Calculated properties

Compound & Symmetry & Functional & Remark & Pugh ratio (K/G) & Longitudinal elastic wave velocity (v$_l$) [km/s] & Shear wave velocity [km/s] & Average speed of sound [km/s] & Debye temperature θ$_D$ [K] & Minimum lattice contribution to the thermal conductivity [W m⁻¹ K⁻¹] & experimental value \\
\hline
Ca$_2$Pd$_4$SnGe$_3$ & P-4m2, No. 115 & r2SCAN & metallic, and in good metals electrons carry most of the heat & 3.43 & 4.33 & 1.99 & 2.24 & 247 & 0.64 & - \\
Y$_3$Cu$_2$Ag$_3$ & P-62m, No. 189 & r2SCAN & metallic, and in good metals electrons carry most of the heat & 2.93 & 3.94 & 1.91 & 2.14 & 231 & 0.57 & - \\
ScPtAg$_2$ & I4/mmm, No. 139 & r2SCAN & metallic, and in good metals electrons carry most of the heat & 3.03 & 4.13 & 1.98 & 2.22 & 257 & 0.68 & - \\
Hf$_2$ZrIrN & Cmcm, No. 63 & r2SCAN & metallic, and in good metals electrons carry most of the heat & 2.11 & 4.90 & 2.64 & 2.95 & 345 & 0.87 & - \\
Pr$_2$Mn$_3$Cu$_9$As$_7$ & P-6, No. 174 & r2SCAN & metallic, and in good metals electrons carry most of the heat & 2.28 & 4.64 & 2.44 & 2.73 & 321 & 0.83 & - \\
alpha-Li$_2$MnSnS$_4$ & - & r2SCAN & - & 2.38 & 4.55 & 2.36 & 2.64 & 280 & 0.65 & - \\
sodium beryllate & P2$_1$/c, No. 14 & r2SCAN & - & 2.20 & 6.32 & 3.36 & 3.76 & 493 & 1.4 & - \\
Sc2Si9B36C & Cm & r2SCAN & - & 1.24 & 11.8 & 7.34 & 8.08 & 1119 & 3.2 & - \\
LiMgHgBi & F-43m & r2SCAN & - & 1.88 & 2.93 & 1.64 & 1.82 & 191 & 0.43 & - \\
La$_2$Pd$_4$AgGe$_3$ & P-4m2, No. 115 & r2SCAN & metallic, and in good metals electrons carry most of the heat & 4.90 & 4.10 & 1.64 & 1.86 & 205 & 0.56 & - \\
Ag5OF5 & C2/m & r2SCAN & - & 9.55 & 3.39 & 1.03 & 1.17 & 141 & 0.50 & - \\
La$_2$Co$_3$NiAs$_4$ & P-4m2, No. 115 & r2SCAN & metallic, and in good metals electrons carry most of the heat & 1.79 & 5.24 & 2.97 & 3.30 & 383 & 0.95 & - \\
ScPdGa & P-62m & r2SCAN & metallic, and in good metals electrons carry most of the heat & 3.09 & 4.86 & 2.31 & 2.60 & 300 & 0.79 & - \\
scandium dodecaboride & Fm-3m, No. 225 & r2SCAN & metallic, and in good metals electrons carry most of the heat & 1.11 & 13.1 & 8.39 & 9.22 & 1385 & 4.2 & - \\
berthierite (FeSb2S4) & Pnma & r2SCAN & - & 1.51 & 3.68 & 2.18 & 2.42 & 256 & 0.56 & Debye temperature 247 K (orthorhombic berthierite, ceramic, calorimetric, heat capacity below 6 K) \\
Ba$_3$Mn$_2$Ge$_4$O$_{14}$ & C2, No. 5 & r2SCAN+U & - & 3.58 & 4.97 & 2.24 & 2.53 & 309 & 0.88 & - \\